Computed values

* Ca6SnO8 [Fm-3m]: r2SCAN with independent particles and HSE06's gap Abbe's number 42.1, variation of the optical absorption onset with polarisation 0.00 eV, IPA optical dielectric constant 3.21, photovoltaic efficiency limit for an absorber thickness of 500 nm 0.0 %, α(589 nm) 0.00 per μm
* Pb3(BO3)2 [C2/m]: r2SCAN with independent particles and HSE06's gap Abbe's number 22.3, variation of the optical absorption onset with polarisation 0.26 eV, IPA optical dielectric constant 4.05, photovoltaic efficiency limit for an absorber thickness of 500 nm 0.0 %, α(589 nm) 0.00 per μm
* beta-silver vanadium trioxide [Cm]: r2SCAN+rVV10 with independent particles and HSE06's gap Abbe's number 8.4, variation of the optical absorption onset with polarisation 0.18 eV, IPA optical dielectric constant 6.25, photovoltaic efficiency limit for an absorber thickness of 500 nm 5.7 %, α(589 nm) 0.00 per μm
* MnZrO3 [R3c]: r2SCAN with independent particles and HSE06's gap Abbe's number 31.2, variation of the optical absorption onset with polarisation 0.00 eV, IPA optical dielectric constant 4.23, photovoltaic efficiency limit for an absorber thickness of 30 nm 0.0 %, α(589 nm) 0.00 per μm
* monoclinic indium orthotantalate: r2SCAN with independent particles and HSE06's gap Abbe's number 36.0, variation of the optical absorption onset with polarisation 0.12 eV, IPA optical dielectric constant 4.23, photovoltaic efficiency limit for an absorber thickness of 500 nm 0.0 %, α(589 nm) 0.00 per μm
* Li2TiTeO6 [P2/c]: r2SCAN with independent particles and HSE06's gap Abbe's number 29.1, variation of the optical absorption onset with polarisation 0.40 eV, IPA optical dielectric constant 3.88, photovoltaic efficiency limit for an absorber thickness of 500 nm 0.0 %, α(589 nm) 0.00 per μm
* rutile tin(IV) oxide [P42/mnm]: r2SCAN with independent particles and HSE06's gap Abbe's number 30.7, variation of the optical absorption onset with polarisation 0.67 eV, IPA optical dielectric constant 3.74, photovoltaic efficiency limit for an absorber thickness of 500 nm 0.7 %, α(589 nm) 0.00 per μm; vs lab value: electronic permittivity = 4.05 (average over crystal directions)
* Mg3SeS2 [Immm]: an independent-particle absorption spectrum (r2SCAN+rVV10, shifted to G0W0's gap) Abbe's number 30.2, independent-particle birefringence Δn in the long-wavelength limit 0.001, variation of the optical absorption onset with polarisation 0.18 eV, zero-frequency IPA refractive index n(0) 2.19, IPA optical dielectric constant 4.79, calculated absorption onset relative to the band gap 1.19 eV
* Y2Hf2O5S2 [I4/mmm]: r2SCAN with independent particles and HSE06's gap Abbe's number 24.5, variation of the optical absorption onset with polarisation 0.81 eV, IPA optical dielectric constant 4.74, photovoltaic efficiency limit for an absorber thickness of 500 nm 0.3 %, α(589 nm) 0.00 per μm
* rhombohedral calcium monouranate: r2SCAN with independent particles and HSE06's gap Abbe's number 17.6, variation of the optical absorption onset with polarisation 0.07 eV, IPA optical dielectric constant 5.02
* wurtzite magnesium selenide: r2SCAN with independent particles and HSE06's gap Abbe's number 18.8, variation of the optical absorption onset with polarisation 0.07 eV, IPA optical dielectric constant 4.34, photovoltaic efficiency limit for an absorber thickness of 500 nm 0.4 %, α(589 nm) 0.00 per μm; vs lab value: MgSe (rock salt, Fm-3m): electronic permittivity = 5.9
* lutetium orthotantalate (LuTaO4) [P2/c]: r2SCAN with independent particles and HSE06's gap Abbe's number 43.0, variation of the optical absorption onset with polarisation 0.11 eV, IPA optical dielectric constant 4.14, photovoltaic efficiency limit for an absorber thickness of 500 nm 0.0 %, α(589 nm) 0.00 per μm; vs lab value: electronic permittivity = 4.18 (M'-type fergusonite, P2/a, ceramic, 300 K, infrared reflectivity fit)